{"compound": "N2 Nb1 Ta1", "space_group": "P-6", "method": "r2SCAN+SOC", "volume [Å³/atom]": 11}
{"compound": "Au2 In1 Sb1 Sn1", "space_group": "P3m1", "method": "PET-OMat-S (machine-learned potential)", "volume [Å³/atom]": 25}
{"compound": "Au1 Cu1 Ge2 La1", "space_group": "F222", "method": "HSE", "volume [Å³/atom]": 20}
{"compound": "Au1 Ni1 Sn1", "space_group": "I4/mmm", "method": "LDA", "volume [Å³/atom]": 17}
{"compound": "Mo3 Pb1", "space_group": "Pm-3n", "method": "PET-OMat-S (machine-learned potential)", "volume [Å³/atom]": 17}
{"compound": "carbon disulfide (CS2)", "space_group": "R-3c", "system": "at 2 gigapascals", "method": "rVV10", "volume [Å³/atom]": 22}
{"compound": "Ge1 S4 Sr2", "space_group": "P2_1/m", "method": "r2SCAN+rVV10", "volume [Å³/atom]": 25}
{"compound": "Hg1 Mn4 S2 Te3", "space_group": "R3m", "method": "MACE-MPA-0 (machine-learned potential)", "remark": "not the ground state", "volume [Å³/atom]": 29}
{"compound": "As4 Ge1 Hg2 Sn1", "space_group": "I-42m", "method": "GGA-PBEsol", "volume [Å³/atom]": 27}
{"compound": "Au1 Co1 S2", "space_group": "R-3m", "method": "B1WC", "volume [Å³/atom]": 16}
{"compound": "Cd3PCl3", "space_group": "Pm", "experiment": "Cd3PCl3 (P-3m1): volume 25.71 Å³/atom (diffraction)", "method": "r2SCAN+SOC", "volume [Å³/atom]": 30}
{"compound": "Al3 In1 N1 P3", "space_group": "Cm", "method": "r²SCAN", "volume [Å³/atom]": 19}